Relaxed structures from a DFT study of Al on Zn's site in ZnS (F-43m)

They can include metastable forms and reference structures, such as a clean host or a free molecule. Learned potentials proposed many of the starting structures, and made any amorphous part.

A periodic cell (AlS27Zn26, charge +1), relaxed in r2SCAN with forces of up to 0.13 eV/Å left:
54
Lattice="-8.0852 0 8.0852 0 8.0852 8.0852 -8.0852 8.0852 0" pbc="T T T"
Zn -2.709 0.051 2.707
Zn -5.384 2.705 2.692
Zn -8.043 5.388 2.702
S -4.036 4.042 4.039
S -6.726 6.748 4.038
S -9.417 9.439 4.038
Zn -5.36 0.054 5.358
Zn -8.046 2.736 5.357
Zn -2.691 2.705 5.383
Zn -10.77 5.409 5.39
Zn -5.383 5.397 5.381
Zn -8.078 8.096 5.392
Zn -5.393 10.783 5.392
S -6.736 4.055 6.736
S -9.425 6.744 6.731
S -4.037 6.748 6.726
S -12.113 9.433 6.74
S -6.732 9.434 6.734
S -9.42 12.128 6.729
Zn -5.359 2.734 8.043
Zn -2.703 5.388 8.041
Al -8.078 0.003 8.078
Zn -10.785 2.729 8.101
Zn -13.45 5.391 8.104
Zn -8.083 5.416 8.081
Zn -10.762 8.093 8.084
Zn -5.393 8.096 8.077
Zn -8.079 10.781 8.078
S -9.423 4.052 9.425
S -12.115 6.743 9.427
S -6.73 6.744 9.425
S -14.851 9.404 9.38
S -9.425 9.438 9.426
S -4.037 9.441 9.418
S -12.115 12.138 9.428
S -6.728 12.127 9.421
S -9.393 14.864 9.394
Zn -8.103 2.729 10.786
Zn -10.779 5.395 10.779
Zn -5.391 5.409 10.768
Zn -13.452 8.077 10.782
Zn -8.085 8.093 10.759
Zn -10.771 10.784 10.767
S -9.425 6.744 12.117
S -12.122 9.44 12.122
S -6.74 9.434 12.114
S -14.811 12.133 12.124
S -9.429 12.138 12.114
S -12.119 14.826 12.12
Zn -8.105 5.39 13.449
Zn -10.783 8.077 13.45
S -12.124 12.133 14.813
S -14.845 14.87 14.846
S -9.378 9.404 14.851

A periodic cell (AlS27Zn26, charge -1), relaxed in r2SCAN with forces of up to 0.18 eV/Å left:
54
Lattice="-8.0852 0 8.0852 0 8.0852 8.0852 -8.0852 8.0852 0" pbc="T T T"
Zn -2.751 2.708 0.05
Zn -5.407 5.384 0.023
Zn -0.054 2.712 2.74
Zn -5.41 8.067 2.721
S -4.039 4.058 4.037
S -6.769 6.726 4.036
S -9.457 9.416 4.046
Zn -5.39 0.047 5.375
Zn -2.667 2.718 5.383
Zn -0.035 5.38 5.4
Zn -5.375 5.461 5.371
Zn -8.093 8.09 5.386
Zn -2.733 8.065 5.405
Zn -7.891 2.566 5.541
S -6.724 4.211 6.74
S -9.456 6.733 6.728
S -12.047 9.426 6.701
S -6.737 9.426 6.739
S -4.039 6.721 6.767
S -9.447 12.134 6.758
Al -7.399 0.741 7.381
Zn -5.511 2.615 7.94
Zn -8.099 5.451 8.097
Zn -10.767 8.104 8.079
Zn -5.388 8.086 8.092
Zn -8.087 10.79 8.082
Zn -10.778 13.488 8.183
S -9.444 4.061 9.438
S -12.137 6.753 9.426
S -9.443 9.444 9.44
S -12.176 12.043 9.391
S -6.76 12.136 9.439
S -9.399 14.821 9.408
S -6.727 6.728 9.456
S -14.879 9.418 9.549
S -4.048 9.412 9.457
Zn -5.382 10.809 10.737
Zn -10.741 16.09 10.738
Zn -10.787 5.418 10.78
Zn -8.087 8.096 10.756
Zn -10.777 10.822 10.803
Zn -13.444 13.441 10.763
Zn -8.183 13.476 10.783
S -6.691 9.416 12.013
S -9.434 6.751 12.133
S -12.133 9.422 12.128
S -14.839 12.13 12.137
S -12.121 14.791 12.13
S -9.358 12.028 12.208
Zn -10.755 13.433 13.444
Zn -13.477 10.786 13.475
S -12.139 12.132 14.837
S -14.814 14.772 14.805
S -9.577 9.396 14.895

A periodic cell (AlS64Zn63, charge +1), relaxed in r2SCAN:
128
Lattice="-10.7802 0 10.7802 0 10.7802 10.7802 -10.7802 10.7802 0" pbc="T T T"
Zn -2.712 2.725 0.028
Zn -5.392 5.392 0.004
Zn -8.064 8.073 0.029
Zn -2.718 0.043 2.716
Zn -5.397 2.703 2.698
Zn -0.03 2.725 2.712
Zn -8.08 5.386 2.698
Zn -2.701 5.401 2.7
Zn -10.745 8.072 2.711
Zn -5.383 8.081 2.699
Zn -8.065 10.758 2.708
S -4.04 4.04 4.04
S -6.738 6.738 4.04
S -9.432 9.44 4.044
S -12.119 12.128 4.045
Zn -5.388 0.007 5.388
Zn -8.076 2.705 5.376
Zn -2.698 2.702 5.397
Zn -10.774 5.395 5.386
Zn -5.388 5.392 5.388
Zn -0.005 5.391 5.391
Zn -13.471 8.09 5.394
Zn -8.079 8.083 5.394
Zn -2.7 8.081 5.382
Zn -10.778 10.783 5.409
Zn -5.39 10.775 5.389
Zn -8.087 13.474 5.396
S -6.736 4.042 6.736
S -9.433 6.741 6.737
S -4.04 6.738 6.738
S -12.127 9.432 6.739
S -6.739 9.433 6.739
S -14.818 12.126 6.738
S -9.43 12.128 6.74
S -12.125 14.819 6.741
Zn -8.057 0.046 8.055
Zn -10.741 2.731 8.054
Zn -5.377 2.704 8.076
Zn -13.474 5.4 8.086
Zn -8.075 5.405 8.075
Zn -2.698 5.386 8.08
Zn -16.164 8.089 8.087
Zn -10.777 8.091 8.087
Zn -5.395 8.083 8.079
Zn -0.031 8.072 8.061
Zn -13.47 10.783 8.088
Zn -8.088 10.779 8.088
Zn -2.709 10.759 8.063
Zn -10.781 13.473 8.089
Zn -5.397 13.474 8.086
Zn -8.088 16.166 8.088
S -9.434 4.058 9.433
S -12.13 6.743 9.429
S -6.737 6.741 9.433
S -14.818 9.431 9.43
S -9.432 9.432 9.433
S -4.045 9.441 9.431
S -17.507 12.127 9.435
S -12.126 12.126 9.433
S -6.741 12.129 9.43
S -14.818 14.821 9.433
S -9.431 14.819 9.431
S -12.121 17.515 9.433
Zn -8.058 2.73 10.739
Zn -2.714 8.071 10.742
Al -10.778 0.001 10.778
Zn -10.779 5.421 10.779
Zn -5.387 5.394 10.774
Zn -13.472 8.091 10.782
Zn -8.087 8.091 10.777
Zn -16.146 10.782 10.78
Zn -10.78 10.781 10.779
Zn -5.41 10.783 10.778
Zn -13.47 13.473 10.778
Zn -8.089 13.473 10.781
Zn -10.779 16.154 10.778
S -12.122 4.054 12.121
S -14.821 6.739 12.125
S -9.429 6.742 12.129
S -17.511 9.439 12.124
S -12.126 9.432 12.126
S -6.738 9.432 12.127
S -20.244 12.102 12.087
S -14.817 12.129 12.129
S -9.432 12.126 12.126
S -4.046 12.128 12.118
S -17.52 14.819 12.128
S -12.127 14.821 12.127
S -6.74 14.82 12.125
S -14.812 17.527 12.125
S -9.434 17.515 12.121
S -12.095 20.25 12.094
Zn -8.086 5.399 13.473
Zn -10.782 8.09 13.471
Zn -5.394 8.09 13.47
Zn -13.471 10.778 13.471
Zn -8.088 10.783 13.47
Zn -16.163 13.474 13.473
Zn -10.778 13.474 13.469
Zn -13.471 16.168 13.47
S -12.125 6.738 14.821
S -14.82 9.433 14.82
S -9.43 9.431 14.818
S -17.523 12.128 14.816
S -12.129 12.13 14.817
S -6.737 12.126 14.818
S -20.21 14.817 14.817
S -14.822 14.824 14.82
S -9.433 14.821 14.818
S -17.516 17.519 14.822
S -12.125 17.528 14.811
S -14.814 20.213 14.813
Zn -10.78 10.783 16.144
Zn -8.088 8.089 16.163
Zn -13.474 13.475 16.161
Zn -16.17 16.172 16.17
S -12.124 9.439 17.509
S -14.816 12.129 17.522
S -9.436 12.128 17.505
S -17.518 14.823 17.517
S -12.129 14.82 17.519
S -20.212 17.525 17.525
S -14.822 17.52 17.515
S -17.522 20.212 17.522
S -12.087 12.102 20.242
S -14.817 14.818 20.21
S -17.525 17.525 20.213
S -20.241 20.252 20.24

A periodic cell (AlS27Zn26, charge +1), relaxed in HSE06 with forces of up to 0.11 eV/Å left:
54
Lattice="-8.0852 0 8.0852 0 8.0852 8.0852 -8.0852 8.0852 0" pbc="T T T"
Zn -2.709 2.727 0.027
Zn -5.362 5.381 0.022
Zn -2.701 0.044 2.701
Zn -5.381 2.713 2.681
Zn -0.028 2.727 2.707
Zn -8.053 5.386 2.703
Zn -5.363 8.067 2.708
S -4.038 4.043 4.039
S -6.736 6.745 4.04
S -9.421 9.432 4.044
Zn -5.369 0.047 5.367
Zn -8.044 2.725 5.364
Zn -2.683 2.713 5.381
Zn -10.77 5.414 5.383
Zn -5.377 5.406 5.377
Zn -0.023 5.382 5.361
Zn -8.078 8.095 5.396
Zn -2.709 8.068 5.361
S -6.729 4.059 6.727
S -9.426 6.742 6.729
S -4.038 6.747 6.737
S -12.11 9.439 6.729
S -6.73 9.44 6.73
S -9.418 12.13 6.738
Zn -5.365 2.726 8.041
Zn -2.704 5.385 8.049
Al -8.072 0.014 8.073
Zn -8.076 5.417 8.076
Zn -10.761 8.097 8.076
Zn -5.398 8.096 8.076
Zn -8.079 10.778 8.079
S -9.422 4.059 9.422
S -12.112 6.746 9.424
S -6.729 6.743 9.427
S -14.846 9.405 9.398
S -9.427 9.437 9.427
S -4.042 9.43 9.422
S -12.124 12.133 9.425
S -6.738 12.131 9.421
S -9.382 14.867 9.381
Zn -10.781 5.396 10.78
Zn -5.385 5.412 10.768
Zn -8.077 8.098 10.759
Zn -10.765 10.794 10.763
S -9.423 6.746 12.112
S -12.117 9.449 12.117
S -6.728 9.44 12.11
S -14.809 12.133 12.117
S -9.425 12.133 12.125
S -12.121 14.837 12.12
Zn -13.475 10.788 13.474
S -9.399 9.404 14.849
S -12.115 12.134 14.809
S -14.851 14.853 14.853

A periodic cell (AlS27Zn26, net moment 1 μB), relaxed in HSE06 with forces of up to 0.15 eV/Å left:
54
Lattice="-8.0852 0 8.0852 0 8.0852 8.0852 -8.0852 8.0852 0" pbc="T T T"
Zn -2.703 2.72 0.02
Zn -2.712 0.027 2.71
Zn -5.386 2.711 2.688
Zn -0.02 2.723 2.707
Zn -8.061 5.391 2.701
S -4.043 4.048 4.044
S -6.737 6.751 4.041
S -9.424 9.433 4.041
Zn -5.364 0.027 5.365
Zn -8.06 2.719 5.372
Zn -2.684 2.71 5.384
Zn -10.776 5.402 5.388
Zn -5.387 5.406 5.384
Zn -0.017 5.389 5.37
Zn -8.084 8.097 5.397
S -6.732 4.048 6.733
S -9.432 6.74 6.734
S -4.04 6.749 6.735
S -12.12 9.444 6.729
S -6.729 9.438 6.734
S -9.424 12.132 6.739
Zn -5.371 2.72 8.061
Zn -13.46 5.393 8.1
Zn -8.077 5.411 8.077
Zn -2.703 5.391 8.063
Zn -10.772 8.101 8.074
Zn -5.395 8.095 8.084
Zn -8.083 10.78 8.081
Al -8.072 16.14 8.086
S -9.424 4.056 9.424
S -12.115 6.747 9.428
S -6.733 6.741 9.432
S -14.871 9.403 9.383
S -9.431 9.435 9.431
S -4.042 9.437 9.425
S -12.12 12.131 9.431
S -6.736 12.13 9.423
S -9.405 14.862 9.406
Zn -10.779 5.397 10.781
Zn -5.387 5.403 10.774
Zn -13.467 8.078 10.777
Zn -8.076 8.101 10.771
Zn -10.775 10.786 10.774
S -9.427 6.749 12.118
S -12.123 9.427 12.124
S -6.73 9.442 12.124
S -14.816 12.131 12.125
S -9.428 12.131 12.122
S -12.122 14.818 12.124
Zn -10.779 8.078 13.467
Zn -13.474 10.786 13.473
S -12.125 12.13 14.821
S -14.842 14.858 14.838
S -9.373 9.393 14.876

A periodic cell (AlS27Zn26, charge -1), relaxed in HSE06 with forces of up to 0.12 eV/Å left:
54
Lattice="-8.0852 0 8.0852 0 8.0852 8.0852 -8.0852 8.0852 0" pbc="T T T"
Zn -5.4 5.388 0.028
Zn -2.759 2.718 0.057
Zn -5.377 2.723 2.657
Zn -0.06 2.719 2.743
Zn -5.406 8.071 2.719
S -4.042 4.061 4.037
S -6.766 6.725 4.026
S -9.46 9.414 4.045
Zn -5.377 0.034 5.365
Zn -2.672 2.72 5.375
Zn -0.038 5.383 5.389
Zn -5.375 5.46 5.37
Zn -8.092 8.087 5.38
Zn -2.738 8.065 5.399
Zn -5.4 10.78 5.398
Zn -7.869 2.553 5.564
S -6.722 4.215 6.745
S -9.454 6.737 6.726
S -12.061 9.428 6.693
S -6.745 9.421 6.745
S -4.033 6.718 6.764
S -9.447 12.137 6.752
Al -7.423 0.72 7.397
Zn -5.517 2.614 7.929
Zn -8.102 5.452 8.098
Zn -10.769 8.11 8.07
Zn -5.383 8.084 8.091
Zn -8.088 10.794 8.085
Zn -10.772 13.488 8.186
S -9.445 4.065 9.438
S -12.13 6.76 9.426
S -9.442 9.443 9.436
S -12.174 12.048 9.396
S -6.757 12.142 9.443
S -9.381 14.839 9.392
S -6.727 6.732 9.453
S -14.885 9.421 9.546
S -4.048 9.41 9.461
Zn -10.739 16.086 10.737
Zn -10.789 5.418 10.783
Zn -8.08 8.103 10.756
Zn -10.777 10.821 10.804
Zn -13.447 13.438 10.762
Zn -8.194 13.472 10.786
S -6.682 9.415 12.026
S -9.434 6.758 12.125
S -12.138 9.429 12.13
S -14.836 12.129 12.139
S -12.111 14.776 12.123
S -9.36 12.019 12.214
Zn -10.748 13.424 13.445
S -12.145 12.134 14.832
S -14.811 14.774 14.801
S -9.59 9.39 14.908

A periodic cell (AlS27Zn26, charge +1), relaxed in DD-RSH-CAM:
54
Lattice="-8.0852 0 8.0852 0 8.0852 8.0852 -8.0852 8.0852 0" pbc="T T T"
Zn -2.703 2.722 0.018
Zn -5.37 5.388 0.02
Zn -2.704 0.045 2.703
Zn -5.381 2.708 2.689
Zn -0.019 2.722 2.702
Zn -8.048 5.389 2.7
S -4.034 4.048 4.035
S -6.731 6.749 4.04
S -9.419 9.437 4.041
Zn -5.364 0.044 5.363
Zn -8.051 2.726 5.363
Zn -2.689 2.708 5.38
Zn -10.768 5.41 5.387
Zn -5.38 5.399 5.379
Zn -0.02 5.387 5.369
Zn -8.077 8.096 5.395
S -6.734 4.055 6.733
S -9.425 6.745 6.731
S -4.04 6.749 6.731
S -12.114 9.436 6.736
S -6.729 9.439 6.73
S -9.421 12.128 6.733
Zn -5.365 2.726 8.049
Zn -2.701 5.389 8.046
Al -8.077 0.001 8.078
Zn -8.079 5.415 8.078
Zn -10.76 8.095 8.079
Zn -5.395 8.096 8.076
Zn -8.077 10.779 8.077
S -9.421 4.053 9.421
S -12.116 6.748 9.424
S -6.73 6.745 9.425
S -14.86 9.396 9.376
S -9.425 9.44 9.425
S -4.041 9.438 9.419
S -12.117 12.139 9.428
S -6.733 12.128 9.422
S -9.384 14.873 9.384
Zn -10.776 5.398 10.776
Zn -5.388 5.409 10.766
Zn -13.455 8.072 10.785
Zn -8.08 8.096 10.759
Zn -10.767 10.788 10.765
S -9.423 6.748 12.117
S -12.12 9.443 12.12
S -6.736 9.437 12.115
S -14.812 12.137 12.121
S -9.429 12.139 12.117
S -12.118 14.828 12.118
Zn -10.786 8.073 13.454
Zn -13.475 10.787 13.474
S -12.121 12.136 14.812
S -9.375 9.395 14.862
S -14.855 14.875 14.856

A periodic cell (AlS27Zn26, charge -1), relaxed in DD-RSH-CAM with forces of up to 0.11 eV/Å left:
54
Lattice="-8.0852 0 8.0852 0 8.0852 8.0852 -8.0852 8.0852 0" pbc="T T T"
Zn -5.403 5.387 0.03
Zn -2.753 2.714 0.056
Zn -5.377 2.724 2.659
Zn -0.061 2.716 2.74
Zn -5.408 8.069 2.717
S -4.039 4.062 4.035
S -6.767 6.725 4.028
S -9.461 9.415 4.046
Zn -5.388 0.041 5.376
Zn -2.673 2.719 5.377
Zn -0.04 5.381 5.393
Zn -5.374 5.456 5.368
Zn -8.092 8.086 5.382
Zn -2.732 8.065 5.401
Zn -5.399 10.781 5.396
Zn -7.874 2.555 5.561
S -6.727 4.216 6.745
S -9.457 6.736 6.724
S -12.057 9.429 6.698
S -6.741 9.422 6.743
S -4.034 6.719 6.764
S -9.449 12.135 6.755
Al -7.429 0.701 7.41
Zn -5.52 2.61 7.929
Zn -8.104 5.454 8.101
Zn -10.765 8.109 8.072
Zn -5.384 8.082 8.092
Zn -8.087 10.791 8.083
Zn -10.767 13.492 8.185
S -9.445 4.067 9.437
S -12.13 6.761 9.423
S -9.444 9.448 9.438
S -12.175 12.046 9.389
S -6.76 12.14 9.444
S -9.363 14.856 9.374
S -6.725 6.731 9.457
S -14.893 9.411 9.537
S -4.05 9.411 9.461
Zn -10.734 16.087 10.731
Zn -10.788 5.42 10.781
Zn -8.083 8.102 10.754
Zn -10.778 10.822 10.806
Zn -13.444 13.436 10.764
Zn -8.192 13.477 10.78
S -6.689 9.416 12.023
S -9.432 6.759 12.125
S -12.138 9.427 12.13
S -14.838 12.13 12.138
S -12.113 14.785 12.124
S -9.354 12.021 12.213
Zn -10.751 13.423 13.443
S -12.144 12.134 14.834
S -14.823 14.777 14.813
S -9.571 9.383 14.913

A periodic cell (AlS27Zn26, net moment 1 μB), relaxed in DD-RSH-CAM:
54
Lattice="-8.0852 0 8.0852 0 8.0852 8.0852 -8.0852 8.0852 0" pbc="T T T"
Zn -2.7 2.715 0.021
Zn -2.712 0.02 2.71
Zn -5.389 2.716 2.688
Zn -0.017 2.718 2.702
Zn -8.068 5.391 2.705
Zn -5.382 8.077 2.697
S -4.035 4.051 4.037
S -6.737 6.748 4.045
S -9.432 9.442 4.042
Zn -5.366 0.022 5.363
Zn -8.056 2.716 5.377
Zn -2.689 2.714 5.389
Zn -10.774 5.407 5.387
Zn -5.382 5.402 5.38
Zn -8.088 8.1 5.39
Zn -2.696 8.077 5.381
Zn -5.393 10.783 5.392
S -6.735 4.061 6.734
S -9.426 6.744 6.734
S -4.043 6.748 6.735
S -12.119 9.439 6.732
S -6.736 9.433 6.736
S -9.422 12.138 6.739
Zn -5.373 2.721 8.057
Zn -13.457 5.39 8.094
Zn -8.082 5.41 8.083
Zn -2.708 5.389 8.068
Zn -10.77 8.099 8.075
Zn -5.39 8.098 8.087
Zn -8.082 10.783 8.08
Al -8.069 16.133 8.092
S -9.429 4.057 9.429
S -6.732 6.744 9.428
S -12.121 6.75 9.424
S -14.864 9.397 9.378
S -9.425 9.435 9.427
S -4.042 9.442 9.432
S -12.126 12.127 9.435
S -6.74 12.136 9.423
S -9.407 14.861 9.404
Zn -10.781 5.405 10.778
Zn -5.389 5.405 10.773
Zn -8.076 8.097 10.769
Zn -10.771 10.784 10.77
S -9.426 6.749 12.12
S -12.122 9.438 12.126
S -6.732 9.441 12.118
S -14.813 12.126 12.121
S -9.432 12.125 12.13
S -12.124 14.817 12.123
Zn -8.093 5.39 13.455
S -12.117 12.125 14.814
S -14.84 14.864 14.841
S -9.37 9.386 14.877
